DFT results

Crystal & Symmetry & System & Method & Remark & Result & experimental value \\
\hline
Mo3Co & P4/mmm & - & vdW-DF-C09 & - & net moment 0.39 μB per atom & - \\
Mo-Ru compound MoRu2 & Fd-3m, cubic & - & DFT-PBE & - & volume 15.0 Å³ per atom & - \\
ordered MnCd0.5Zn0.5O2 & P4/mmm, tetragonal & at the lattice parameters of Mg2CdZnO4 & DFT-PBE & - & mean distance to the nearest neighbour 2.227 Å; mean distance from the Mn site to its 6 nearest neighbours 2.228 Å & - \\
titanium cobalt silicide (TiCoSi) & P-62m, hexagonal & (0001) biaxial strain, ε_∥ = +1%, ε_⊥ = 0 & DFT-PBE & - & density of states within about 0.2 eV of the Fermi level 0.800 states/eV per atom; energy relative to the unstrained cell 3.433 meV/atom; mean in-plane stress, positive in tension 3.973 GPa & - \\
GaAlNAs & P3m1 & +2% biaxial strain in the (0001) plane & SevenNet-0 (machine-learned potential) & - & energy relative to the unstrained cell 5.531 meV/atom; mean in-plane stress, positive in tension 2.589 GPa & - \\
ordered WSe1.5Te0.5 & - & sheet & DFT-HSE06 & - & calculated smallest direct gap 1.904 eV & - \\
Cd7ZnSe8 & P3m1 & +3.6% shear strain between [11-20] and [0001] & HSE06@PBE & - & calculated band gap 1.36 eV & - \\
AlB5N4P2 & P3m1, trigonal & under 0.5 GPa & RPBE & doubtful: the cell's symmetry or starting geometry may have kept it from a lower structure & calculated band gap 0.00 eV & - \\
ordered Mg0.25Cd0.25Zn0.5S & P3m1, trigonal & ε_biax = +1.5% in the (0001) plane & DFT-r2SCAN & - & lattice constant a 3.995 Å; lattice constant c 12.82 Å; density 3.708 g/cm³; mean distance to the nearest neighbour 2.387 Å; shortest distance from Mg to its first shell of neighbours 2.436 Å; longest distance from Mg to its first shell of neighbours 2.457 Å & - \\
ordered W0.5Mo0.5GeSi & P4mm, tetragonal & +1% [110] uniaxial strain & PW91 & - & density of states within about 0.2 eV of the Fermi level 0.154 states/eV per atom & - \\
chromium vanadium oxide (CrVO4) & P-421m, tetragonal & ε_biax = -2.4% in the (100) plane & PBEsol+U & - & largest spin moment on one atom 2.760 μB & unstrained CrVO4 (Cmcm): ordered moment = 2.1 μB (powder, for Cr, 4.2 K, low-resolution neutron diffraction) \\
SnReS3Se & P3m1 & -0.75% biaxial strain in the (0001) plane & PBE+D3(BJ) & - & density of states within about 0.4 eV of the Fermi level 0.438 states/eV per atom; energy relative to the unstrained cell 1.509 meV/atom; mean in-plane stress, positive in tension -1.589 GPa & - \\
chromium oxide (CrO3) & Ama2, orthorhombic & +3% strain along the [100] axis, no transverse cell relaxation & DFT-r2SCAN & doubtful & hole mass (harmonic mean over directions) 2.215 m_e & - \\
ordered Ga0.625Al0.375Se & P3m1, trigonal & ε_biax = -1% in the (0001) plane & HSE06@PBE & - & calculated smallest direct gap 2.339 eV & - \\
tungsten sulfide (WS2) & - & sheet, biaxially strained in plane by -2% & WC & - & electron affinity 3.74 eV & - \\
Co-Ag-Cu compound Co2AgCu2 & R-3m, rhombohedral & - & PET-OMat-S (machine-learned potential) & - & bulk modulus 142 GPa & - \\
ordered In0.75Ga0.25Sb0.5As0.5 & P-4m2, tetragonal & - & DFT-r2SCAN & without LO-TO splitting & top optical phonon 232 cm⁻¹ & - \\
Sc-Nb-Sn compound ScNbSn4 & I422, tetragonal & - & MACE-MPA-0 (machine-learned potential) & - & lowest optical phonon at the zone centre (negative if imaginary) 51.37 cm⁻¹ & - \\
vanadium molybdenum germanide (VMoGe4) & Pmc21, orthorhombic & - & LDA+SOC & - & calculated band gap 0.00 eV & - \\
YNi4B & P6/mmm & - & PET-OMAD-S (machine-learned potential) & - & volume 12.0 Å³ per atom & - \\
ordered Zr0.5Ti0.5SnSe4 & P2/m, monoclinic & - & vdW-DF-cx & - & volume 25.4 Å³ per atom & - \\
lithium hafnium molybdenum oxide (Li2HfMoO6) & R3, rhombohedral & -0.5% [0001] uniaxial strain & PET-OMat-S (machine-learned potential) & - & volume 10.8 Å³ per atom & - \\
zirconium molybdenum sulfide (ZrMoS4) & P-6m2, hexagonal & ε_biax = +1% in the (0001) plane & rev-vdW-DF2 & - & volume 20.2 Å³ per atom & - \\
LuSnPBr & R3m, rhombohedral & +1.5% [0001] uniaxial strain & rVV10 & - & volume 28.4 Å³ per atom & - \\